Simulation summary

With GGA-PBEsol, we obtain for GeSi2N4 (Imma, #74) (under uniaxial strain of +2.4% in the [100] direction) a cell volume per atom of 9.0 Å³ per atom. With r²SCAN, we obtain for TaTi (Cmmm, #65) (biaxially strained by -0.5% in the (010) plane) a cell volume per atom of 17.5 Å³ per atom. Measurements on unstrained MnSn2 (I4/mcm) find a volume of 19.94 Å³/atom (157 K, diffraction). Calculations on manganese distannide (I4/mcm, #140) (under uniaxial strain of -0.5% in the [100] direction) with PET-OMat-S (machine-learned potential) yield a cell volume per atom of 19.3 Å³ per atom. Calculations on Co4KSbO7 (Cmc21, #36) with PBE+U yield a cell volume per atom of 12.9 Å³ per atom. Calculations on NiFeN (P4/mmm, #123) (biaxially strained by +1.5% in the (001) plane) with GGA-PBEsol yield an electronic DOS in a window of about ±0.2 eV centered on the Fermi energy of 0.736 states/eV per atom, an average Fermi velocity of 2.705 10⁵ m/s, an electron spin polarization in an energy window around E_F of -9.93 %, a largest local spin magnetic moment μ_spin of 2.183 μ_B, a strain energy E_s of 6.241 meV/atom and an average of the two in-plane principal stresses (tension taken as positive) of 6.918 GPa. With TPSS, we obtain for hexagonal close-packed iridium a minimum optical phonon frequency ω_min at the Γ point (imaginary modes negative) of 122.7 1/cm. Calculations on Mn2MgS4 (Fd-3m, #227) with LDA (VWN) yield an electronic DOS in a window of about ±0.4 eV centered on the Fermi energy of 0.675 states/eV per atom, an electron spin polarization in an energy window around E_F of -84.47 % and a largest local spin magnetic moment μ_spin of 1.948 μ_B. Calculations on RuNi3Si8 (Cmmm) with MACE-MPA-0 (machine-learned potential) yield a cell volume per atom of 13.9 Å³ per atom.